Calculated properties

Mn₂Fe₃Ni₂ (I4mm, No. 107), biaxially strained by -3% in the (110) plane, cell otherwise fixed by PBEsol (remark: doubtful: the cells may be in different spin or electronic states, so their differences needn't come from the stated change) → degree of spin polarisation around EF 17.68 %, largest local spin magnetic moment μ_spin 1.747 Bohr magnetons, E(ε) − E(0) 17.00 meV/atom
MoCo2Ti (I4/mmm), at 10 GPa by PBEsol → V/N 12.0 Å³ per atom
NbV₇B₈ (C2, No. 5), biaxially strained by +3% in the (001) plane, cell otherwise fixed by v2-sregTM → density of states N(E) averaged over approximately EF ± 0.4 eV 0.393 states/eV per atom
YGaB₂O₆ (R3̄, No. 148) by PBEsol → hole conductivity effective mass (directional harmonic mean) 2.112 m_e, shear modulus (VRH average) 74.57 GPa, VRH-averaged elastic modulus E 195.4 GPa, elastic stiffness coefficient c11 335.4 GPa, elastic stiffness coefficient c12 136.0 GPa
Ru2Mn (P-3m1), on the lattice of Fe2Mn by TM → total magnetic moment per atom 0.55 μ_B/atom
Pd₂S₃ (R3̄m, No. 166) by SG4 → density of states N(E) averaged over approximately EF ± 0.2 eV 0.314 states/eV per atom
CrBr₂ (Cmc2₁, No. 36) by r²SCAN+D3(BJ) (remark: not the ground state) → total magnetic moment per atom 1.33 μ_B/atom
Ti₂Ni₇ (C2/m, No. 12) by v2-sregTM → density of states N(E) averaged over approximately EF ± 0.2 eV 0.960 states/eV per atom
HfZrPt2AlBi (I-4), -2% uniaxial strain along [001] by PBEsol → CBM effective mass 0.68 m_e
KSrHgSb (P4̄3m, No. 215) by PBEsol → V/N 32.5 Å³ per atom
Hf₃Ga₂ (P4/mbm, No. 127) by MS1 → V/N 18.9 Å³ per atom
Ti₄Ru (I4/m, No. 87) by r²SCAN-L → density of states N(E) averaged over approximately EF ± 0.2 eV 1.341 states/eV per atom
fcc Ru, under biaxial strain of -1% in the (111) plane by MACE-MPA-0 (machine-learned potential) → V/N 13.8 Å³ per atom; vs experiment: unstrained Ru (P63/mmc): volume 13.55 Å³/atom (diffraction)
epsilon-FeSi (P213), +3% uniaxial strain along [110], other dimensions held by HSE06 → calculated band gap 1.44 eV; vs experiment: unstrained FeSi (ε, B20, P213): band gap 0.06 eV
Nb₃Ir (Pm3̄n, No. 223), +1% strain along [111], no Poisson relaxation by r²SCAN → mean NN distance 2.656 Å, shortest Ir–neighbor distance in the first coordination shell 2.878 Å, d_max from Ir to its first coordination shell 2.896 Å
GeTe₂ (Pa3̄, No. 205), at the lattice parameters of PbTe₂ by MN12-SX → calculated lowest direct bandgap 1.221 eV
HfPd₂In (P4/mmm, No. 123), uniaxially strained by +1.5% along [100] by HSE06 → density of states N(E) averaged over approximately EF ± 0.2 eV 0.351 states/eV per atom, ⟨vF⟩ 5.292 10⁵ m/s, E(ε) − E(0) 0.743 meV/atom, applied uniaxial stress (σ > 0 for tension) 1.043 GPa
GdYP₂ (R3̄m, No. 166), under biaxial strain of -1.2% in the (0001) plane by r²SCAN → density of states N(E) averaged over approximately EF ± 0.2 eV 0.083 states/eV per atom, degree of spin polarisation around EF 25.31 %, largest local spin magnetic moment μ_spin 6.790 Bohr magnetons
NaBeSb (P4/nmm, No. 129) by r²SCAN → V/N 21.4 Å³ per atom; vs experiment: NaBeSb (P63/mmc): volume 23.10 Å³/atom (diffraction)
cubic perovskite BaNbO₃ by PBEsol → V/N 13.6 Å³ per atom; vs experiment: volume 13.18 Å³/atom (diffraction)
USiS (P4/nmm) by HSEsol → calculated band gap 0.00 eV
Ru₄IrPdGe₂ (P4̄m2, No. 115) by rev-vdW-DF2 → density of states N(E) averaged over approximately EF ± 0.2 eV 0.589 states/eV per atom
Ag₉Zn (P4/m, No. 83) by PBEsol → V/N 16.4 Å³ per atom
CeGd₂In₃ (P4/mmm, No. 123) by PBEsol → elastic stiffness coefficient c12 43.46 GPa, elastic stiffness coefficient c13 52.08 GPa, elastic stiffness coefficient c33 97.27 GPa, elastic stiffness coefficient c44 57.14 GPa, Poisson's ratio (Voigt–Reuss–Hill average) 0.272, longitudinal sound speed in the polycrystalline material 3.371 km/s